According to DFT-r2SCAN, CeCo4B (P6/mmm) has a DOS at EF of 0.84 per eV per atom.

According to DFT-r2SCAN, BiMg2O4 (Fd-3m) has a magnetization M of 0.00 μ_B/atom.

At the DFT-r2SCAN level, LaRh4B (P6/mmm) shows an ε2^inter(0.5 eV) of 66, an ε2^inter(0.75 eV) of 49, an ε2^inter(1 eV) of 38, an ε2^inter(1.25 eV) of 34, an ε2^inter(1.5 eV) of 31 and an ε2^inter(2 eV) of 27.

At the DFT-r2SCAN level, Mn3Cu4Ge2 (P-62m) shows a free-carrier plasma energy without interband screening of 4.00 eV, a smallest eigenvalue of the unscreened plasma frequency tensor of 3.81 eV, a lowest plasmon excitation energy of 14.64 eV, a localised surface plasmon Q factor (−ε1/ε2) for 633 nm light of 0.25, a solar absorptance αs (opaque) of 39 % and a visible light transmittance of a 10 nm film of 26 %.

At the DFT-r2SCAN level, Zr3VRu4 (P4/mmm) shows a zirconium 4d density of states at the Fermi energy per eV per zirconium atom of 0.22, a vanadium 3d density of states at the Fermi energy per eV per vanadium atom of 0.72 and a ruthenium 4d density of states at the Fermi energy per eV per ruthenium atom of 0.29.

According to DFT-r2SCAN, 121Sb Mössbauer spectroscopy of AgSbSe2 (C2/c) has a Sb IS vs. InSb of -5.20 mm/s, a Sb Mössbauer quadrupole coupling constant e²qQ of 6.74 mm/s, an electric field gradient (EFG) Vzz at antimony nuclei of -15.4 ×10²¹ V/m² and an electric field gradient asymmetry η at the antimony nucleus of 0.67.

According to DFT-r2SCAN, 193Ir Mössbauer spectroscopy of Ir2Pt (P-3m1) has an isomer shift at Ir nuclei with respect to a metallic Ir absorber of -0.12 mm/s.

At the DFT-r2SCAN level, Ba4AgN (P21/c) shows an atomic volume of 43.5 Å^3/atom.

According to DFT-r2SCAN, HfZrSi2 (Pmc21) has a modulus of rigidity of 101 GPa, a modulus of elasticity of 249 GPa, a Poisson's ratio of 0.23, a crystallographic density Dx of 7.82 g/cm3, a modulus of hydrostatic compression of 154 GPa and a universal elastic anisotropy index of 0.35.

According to DFT-r2SCAN, CaCuTeO5 (C2/c) has a hole eff. mass (5° from [101]) of 3.9 m_e.

At the r2SCAN+rVV10 level, K2Mg3Cl8 (C2/m) shows a number of electrons in occupied 3p states per K atom of 6.0, a mean energy of the filled potassium 3p states measured from the valence band edge of -11.08 eV, a number of electrons in occupied 3p states per Cl atom of 5.8 and a mean energy of the filled chlorine 3p states measured from the valence band edge of -1.28 eV.

According to DFT-r2SCAN, Tm2Ti2O7 (Fd-3m) has an average net Bader charge per Tm atom of 2.24 e, an average net Bader charge per Ti atom of 2.39 e and an average net Bader charge per O atom of -1.32 e.

At the r2SCAN+rVV10 level, Ta2PtTe6 (C2/m) shows a (ρλ)_max (worst transport axis) of 476 ×10⁻¹⁶ Ω m².

At the DFT-r2SCAN level, HfTiN (P3m1) shows an ε2^inter(3 eV) of 12 and an ε2^inter(5 eV) of 7.0.

According to r2SCAN+U, SrVO3 (P-1) has an electric field gradient (EFG) Vzz at strontium nuclei of 8.35 ×10²¹ V/m², an electric field gradient asymmetry η at the strontium nucleus of 0.38, an abs(CQ) for Sr of 61.6 MHz, a highest Sr NQR frequency of 10.1 MHz, an electric field gradient (EFG) Vzz at vanadium nuclei of 5.00 ×10²¹ V/m² and an electric field gradient asymmetry η at the vanadium nucleus of 0.34.

According to r2SCAN+rVV10, La4RhPS2 (P2/m) has a reflectance at 450 nm of 36 %, a reflectance at 550 nm of 32 %, a reflectance at 633 nm of 34 % and a reflectance at 650 nm of 33 %.

At the r2SCAN+U+rVV10 level, Tl2VBr4 (Pbam) shows a convex hull distance ΔE_hull of 28 meV/atom, a crystallographic density Dx of 6.12 g/cm3 and an energy of formation including the spin-orbit interaction of -0.993 eV/atom.

At the r2SCAN+rVV10 level, Ba2NiSb2 (C2/m) shows a reflectance at 450 nm of 31 %, a reflectance at 550 nm of 35 %, a reflectance at 633 nm of 38 % and a reflectance at 650 nm of 38 %.

According to DFT-HSE06, ZnInGaO4 (Cmcm) has a calculated smallest valence-to-conduction band separation at the same k-point of 2.82 eV and a calculated Eg^SOC of 2.74 eV. Experiment gives ZnInGaO4 (R-3m) a band gap of 3.5 eV (single crystal) and a band gap of 3.27 eV (powder, optical gap).

According to DFT-r2SCAN, Sr3Pt2Zn9 (Immm) has a reflectance at 450 nm of 54 %, a reflectance at 550 nm of 67 %, a reflectance at 633 nm of 68 % and a reflectance at 650 nm of 69 %.

According to r2SCAN shifted to the HSE06 gap + SOC, CaLaNpO6 (P-31c) has a n⊥c (λ = 589 nm) of 2.16 and a real part of the refractive index for E ∥ c at 589 nm of 2.07.

At the r2SCAN+rVV10 level, PbS (P63/mmc) (remark: elastically unstable) shows a C11 of 57.3 GPa, a C12 of 63.1 GPa, a C13 of 15.2 GPa, a C33 of 119 GPa and a C44 of 13.9 GPa.

At the DFT-r2SCAN level, AcOCl (P4/nmm) shows a conduction-band effective mass parallel to the ab plane of 0.46 m_e and a c-axis electron effective mass of 0.76 m_e.

At the r2SCAN+U level, Ba3Mn2PtO9 (R-3m) shows an average net Bader charge per Ba atom of 1.63 e, an average net Bader charge per Mn atom of 1.96 e, an average net Bader charge per Pt atom of 1.45 e and an average net Bader charge per O atom of -1.14 e.

According to r2SCAN+U, CuRuO4 (P21/c) has an abs(CQ) for Ru of 138 MHz and a highest Ru NQR frequency of 36.5 MHz.

At the DFT-r2SCAN level, Sc2V3Si4 (P41212) shows a modulus of rigidity of 112 GPa, a modulus of elasticity of 267 GPa, a Poisson's ratio of 0.20, a crystallographic density Dx of 4.42 g/cm3, a modulus of hydrostatic compression of 146 GPa and a universal elastic anisotropy index of 0.08.

According to r2SCAN+rVV10, C4H6FN3Zn (I-42d) has a modulus of rigidity of 10.9 GPa, a modulus of elasticity of 29.9 GPa, a Poisson's ratio of 0.37, a crystallographic density Dx of 2.09 g/cm3, a modulus of hydrostatic compression of 38.9 GPa and a universal elastic anisotropy index of 5.4.

According to DFT-HSE06, Te2Se (R3m) has a calculated smallest valence-to-conduction band separation at the same k-point of 0.97 eV, a calculated Eg^SOC of 0.41 eV and a calculated direct band gap with SOC of 0.56 eV.

At the DFT-r2SCAN level, Zr3Co2RhGa3 (P-62m) shows a modulus of rigidity of 66.0 GPa, a modulus of elasticity of 173 GPa, a Poisson's ratio of 0.31, a crystallographic density Dx of 8.11 g/cm3, a modulus of hydrostatic compression of 148 GPa and a universal elastic anisotropy index of 0.72.

At the r2SCAN shifted to the HSE06 gap level, EuScO3 (Pnma) shows a direct optical absorption onset E_onset at 1 μm⁻¹ of 3.16 eV, a calculated onset energy in excess of the band gap Eg of 0.09 eV, a direct optical absorption onset E_onset at 10 μm⁻¹ of 3.23 eV, an α at 589 nm (direct transitions only) of 0.00 per μm and a photovoltaic efficiency limit of a 0.5 μm film from direct optical transitions of 3.1 %.

At the r2SCAN+rVV10 level, Tl3PaI2Cl6 (C2/m) shows a formation energy from the elements of -1.49 eV/atom.

At the r2SCAN+rVV10 level, LiAgThTe3 (Cmcm) shows an average net Bader charge per Li atom of 0.92 e, an average net Bader charge per Ag atom of -0.10 e, an average net Bader charge per Th atom of 2.01 e and an average net Bader charge per Te atom of -0.94 e.